DFT results

With PBEsol, we obtain for PtNi3SnSi [P3m1] a ΔH_f of -0.35 eV/atom.

Calculations on Cd5Mg5S2Se8 [Cm] with PET-MAD-S 1.6 (machine-learned potential) yield a ΔH_f of -1.14 eV/atom.

With MACE-MPA-0 (machine-learned potential), we obtain for TiSnSe4 [I-4m2] a ΔH_f of -0.50 eV/atom.

With PBE, we obtain for La2RuAlO6 [P4/mmm] (remark: doubtful: it includes the strain energy of another functional's geometry) a ΔH_f of -2.55 eV/atom.

Calculations on Al5As2Sb3 [R3m] with PBE yield a ΔH_f of -0.26 eV/atom.

With PET-OMAD-S (machine-learned potential), we obtain for AuCu5Sn6 [P-3m1] a ΔH_f of -0.09 eV/atom.

With PBE, we obtain for La3Sc3Tl2C2 [P-4m2] (remark: doubtful: it includes the strain energy of another functional's geometry) a ΔH_f of -0.36 eV/atom.

Calculations on AlB3Sb2P2 [Pmm2] with PBEsol+D3(BJ) (remark: doubtful: it includes the strain energy of another functional's geometry) yield a ΔH_f of 0.74 eV/atom.

Calculations on Ag2VNbO6 [Fm-3m] with PBEsol yield a ΔH_f of -1.71 eV/atom.

With PBEsol, we obtain for CsKHCl [P4mm] a ΔH_f of -1.07 eV/atom.

With PET-OMat-S (machine-learned potential), we obtain for Fe9CoPtPd [Pm] a ΔH_f of -0.01 eV/atom.

With SevenNet-l3i5 (machine-learned potential), we obtain for GaAlO3 [R3] a ΔH_f of -2.35 eV/atom.

Calculations on PbHgF3 [R3c] with r2SCAN (remark: doubtful: it includes the strain energy of another functional's geometry) yield a ΔH_f of -1.81 eV/atom.

Calculations on Y3GaAlN5 [Cm] with MACE-MPA-0 (machine-learned potential) yield a ΔH_f of -1.15 eV/atom.

Calculations on ScAlN2 [P3m1] with PET-MAD-S 1.6 (machine-learned potential) yield a ΔH_f of -1.79 eV/atom.

Measurements on HgMn (Pm-3m) find a formation enthalpy of -1 kcal/mol. With PBE, we obtain for CsCl-type HgMn [Pm-3m] (remark: doubtful: it includes the strain energy of another functional's geometry) a ΔH_f of 0.32 eV/atom.

With r2SCAN, we obtain for BaBiO3 [Pm-3m] (remark: doubtful: it includes the strain energy of another functional's geometry) a ΔH_f of -2.01 eV/atom.

With PBE+U, we obtain for La3Fe5SiO14 [P3] a ΔH_f of -2.65 eV/atom.

With AM05, we obtain for CSi3O8 [P3m1] a ΔH_f of -2.12 eV/atom.

Calculations on Al2SeS [P-6m2] (P-6m2 order with 0% unlike pairs) with PBE+D3(BJ) yield a ΔH_f of -0.78 eV/atom.

Calculations on Ge2Mo3C3Sn2 [P3m1] with rev-vdW-DF2 yield a ΔH_f of 0.48 eV/atom.

With PBEsol, we obtain for RuNiSi4 [R-3m] a ΔH_f of -0.40 eV/atom.

With PBEsol, we obtain for SmNi2Si3 [P6/mmm] a ΔH_f of -0.68 eV/atom.

With r2SCAN, we obtain for InB2N2P [P3m1] a ΔH_f of -0.17 eV/atom.

Calculations on Y2Sc3GaN6 [Cm] with PBEsol (remark: doubtful: it includes the strain energy of another functional's geometry) yield a ΔH_f of -1.67 eV/atom.

With PET-OMat-S+D3(BJ) (machine-learned potential), we obtain for NaMg4LaSb4 [P2/m] a ΔH_f of -0.60 eV/atom.

With SCAN, we obtain for WCr7 [P2/m] (remark: doubtful: it includes the strain energy of another functional's geometry) a ΔH_f of 0.06 eV/atom.

Calculations on PdSn [Pm-3m] with PBEsol yield a ΔH_f of -0.40 eV/atom.

Calculations on BaCaBi [I4/mmm] with PBE yield a ΔH_f of -0.65 eV/atom.

In the lab, PtAs2 (Pa-3) shows a formation enthalpy of -175.7 kJ/mol (powder, 298 K, torsion effusion decomposition pressures). With PBEsol, we obtain for PtAs2 (platinum diarsenide) [Pnnm] a ΔH_f of -0.49 eV/atom.

With PBEsol, we obtain for Mg3CdF8 [P2/m] a ΔH_f of -3.18 eV/atom.

With r2SCAN, we obtain for Pt3Ni5Si8 [Cm] (remark: doubtful: it includes the strain energy of another functional's geometry) a ΔH_f of -0.55 eV/atom.